{"formula": "Ra₂LaTaO₆", "sg": "#12", "xc": "DFT (r2SCAN)", "r2SCAN-calculated ε_inf": 4.34}
{"formula": "CuC4N3", "sg": "P21", "xc": "derived from perturbation theory for the dielectric response (r2SCAN)", "in-plane birefringence": 0.797}
{"formula": "GeI₂", "sg": "#62", "xc": "DD-r2SCANH with spin-orbit coupling", "DD-r²SCANH E_g(min. direct) − E_g(fundamental) [eV]": 0.05}
{"formula": "CaGe(BO₃)₂", "sg": "#148", "xc": "hybrid DFT (HSE06)", "theoretical E_gap [eV]": 6.70}
{"formula": "Zr", "sg": "#194", "xc": "DFT (r2SCAN)", "enthalpy of formation [eV per atom]": 0.07}
{"formula": "Mn₂ZnAs₂", "sg": "#115", "xc": "r2SCAN+rVV10", "V/N [A^3/atom]": 19.8, "experiment": "Mn2ZnAs2 (P-3m1): volume 19.13 Å³/atom (diffraction)"}
{"formula": "Rb₂Ni₃S₄", "sg": "#69", "xc": "hybrid DFT (HSE06)", "theoretical min. direct gap [eV]": 2.61}
{"formula": "CaPd₂P₂", "sg": "#139", "xc": "r2SCAN+rVV10", "width of the photon-energy interval showing hyperbolic behaviour [eV]": 0.00, "metric chroma (C*)": 4, "color coordinate L*": 71, "CIELAB a*": -1, "b* (yellowness/blueness)": 4, "smallest eigenvalue of the plasma frequency tensor [eV]": 4.48}
{"formula": "NO3Br", "sg": "P21", "xc": "r2SCAN+rVV10", "enthalpy of formation [eV per atom]": -0.08}
{"formula": "CsTaB₂O₆", "sg": "#8", "xc": "PBE0", "V/N [A^3/atom]": 14.7, "experiment": "CsTaB2O6 (Pmn21): volume 14.41 Å³/atom (diffraction)"}
{"formula": "SbB₃O₆", "sg": "#5", "xc": "r2SCAN+rVV10", "remark": "with a line 98% as strong at 384 cm⁻¹", "frequency of the most intense Raman mode in the 120–400 cm⁻¹ range [cm^-1]": 186}
{"formula": "Sn₃Se₂S", "sg": "#11", "xc": "DFT (r2SCAN)", "conduction-band density of states effective mass [m_e]": 0.24, "electron effective mass in the lightest direction [m_e]": 0.15, "m*_e along the heaviest axis [m_e]": 0.17, "energy separation to the next conduction band at the CBM [eV]": 0.55, "density of states effective mass of holes m_dh [m_e]": 0.47, "smallest principal effective mass of holes [m_e]": 0.08}
{"formula": "ZrNiP", "sg": "Pnma", "xc": "DFT (PBEsol)", "theoretical E_gap [eV]": 0.00}
{"formula": "Na2AgAs", "sg": "Cmcm", "xc": "DFT (r2SCAN)", "enthalpy of formation [eV per atom]": -0.47}
{"formula": "Li₃IrPd₂", "sg": "#187", "xc": "DFT (r2SCAN)", "V/N [A^3/atom]": 13.5}
{"formula": "fcc LaH₃", "xc": "r2SCAN+rVV10", "V/N [A^3/atom]": 10.7}